Q: What does HSE06 hybrid DFT give for BaSrCaS3 [C2/m]?
A: The formation energy from the elements is -2.29 eV per atom.

Task: estimate the PBEsol+DMFT result for tetragonal CaFeO4 [I4_1/a].
Answer: calculated band gap Eg 0.76 eV

Q: What does vdW-DF-cx give for rhombohedral In4Al3As2Sb5 [R3m]?
A: The calculated band gap Eg is 0.00 eV.

Q: What does DFT (PBEsol) give for Ca4NPTe [Cmcm]?
A: The lowest Γ-point phonon frequency excluding acoustic modes (imaginary reported as negative) is -29.20 cm^-1.

Q: What does r2SCAN meta-GGA give for tetragonal MgBeGe2P4 [I-4] (remark: without LO-TO splitting)?
A: The maximum zone-center phonon frequency (no LO-TO splitting) is 521 cm^-1.

Task: estimate the HSE06 hybrid DFT result for monoclinic CuAlSeS [Cm].
Answer: ΔH_mix relative to CuAlSe2 (P3m1) and CuAlS2 (P3m1) 16.11 meV/atom

Q: What does r2SCAN meta-GGA give for cubic TiRu2In [Fm-3m]?
A: The average volume per atom is 15.4 Å3/atom.

Task: estimate the HSE06 hybrid DFT result for orthorhombic CaSiO3 [Imma].
Answer: average volume per atom 9.1 Å3/atom
Measurements on CaSiO3 (P-1) find a volume of 13.23 Å³/atom (diffraction).

Task: estimate the DFT (PBEsol) result for orthorhombic RuPd5GeSi2 [Amm2].
Answer: elastic Debye temperature θD 298.3 K

Task: estimate the HISS result for rhombohedral KRb2Cu3As2 [R-3m].
Answer: bulk modulus K 23 GPa

Q: What does r2SCAN meta-GGA give for BaZnGeSi2 [I-4m2]?
A: The N(E) within ~0.2 eV of EF is 0.328 states/eV per atom, the intraband plasma frequency ωp (isotropic average) is 4.600 eV, the in-plane Drude plasma frequency is 5.526 eV, the Drude ħω_p (c-axis component) is 1.551 eV, the directionally averaged resistivity–mean free path product is 18.11 10⁻¹⁶ Ω m² and the bulk resistivity × MFP, basal plane is 12.85 10⁻¹⁶ Ω m².

Q: What does DD-PBE0 give for Y2H2ClI3 [P3m1]?
A: The calculated direct gap Eg,dir is 4.652 eV.

Q: What does rSCAN give for rhombohedral Mg3BeSe2Te2 [R3m]?
A: The calculated band gap Eg is 2.19 eV.

Task: estimate the DFT-LDA result for cubic B4As3P [P-43m].
Answer: average volume per atom 12.8 Å3/atom

Q: What does DFT-LDA give for monoclinic ordered Sn0.75Ge0.25S [Pm]?
A: The bulk modulus K is 44 GPa.

Q: What does r2SCAN+D3(BJ) give for VSe2 [R3m]?
A: The average volume per atom is 20.3 Å3/atom.

Task: estimate the optB88-vdW result for TaW2N3 [R32].
Answer: average volume per atom 10.6 Å3/atom

Task: estimate the HSE06 hybrid DFT result for rhombohedral CsOsF6 [R-3] (-3% uniaxial deformation along [1-100]) (remark: doubtful: two programs disagree under PBEsol).
Answer: shortest Cs nearest-neighbour distance 3.096 Å and largest Cs–ligand distance in the first coordination shell 3.414 Å

Task: estimate the r2SCAN meta-GGA result for trigonal Ca2AsH [P-3m1].
Answer: formation energy from the elements -0.80 eV per atom

Q: What does DFT (PBEsol) give for tetragonal CsPbI3 [I4/mcm] (remark: without LO-TO splitting)?
A: The maximum zone-center phonon frequency (no LO-TO splitting) is 115 cm^-1.

Task: estimate the SevenNet-0 (machine-learned potential) result for tetragonal BaNi2Ge2O7 [I4/mmm] (remark: not the ground state; without LO-TO splitting).
Answer: maximum zone-center phonon frequency (no LO-TO splitting) 569 cm^-1

Q: What does r2SCAN meta-GGA give for monoclinic ZrSi [P2_1/m]?
A: The N(E) within ~0.4 eV of EF is 0.321 states/eV per atom.

Q: What does DFT (PBEsol) give for zinc-blende AlP [F-43m] (+4.5% shear strain between [110] and [001]) (remark: without LO-TO splitting)?
A: The maximum zone-center phonon frequency (no LO-TO splitting) is 438 cm^-1.
In experiments on unstrained AlP (zincblende, F-43m), the zone-centre TO phonon is 439.4 cm⁻¹ (single crystal).

Q: What does DFT-LDA give for cubic ZnSnF6 [Fm-3m]?
A: The lowest Γ-point phonon frequency excluding acoustic modes (imaginary reported as negative) is -100.0 cm^-1.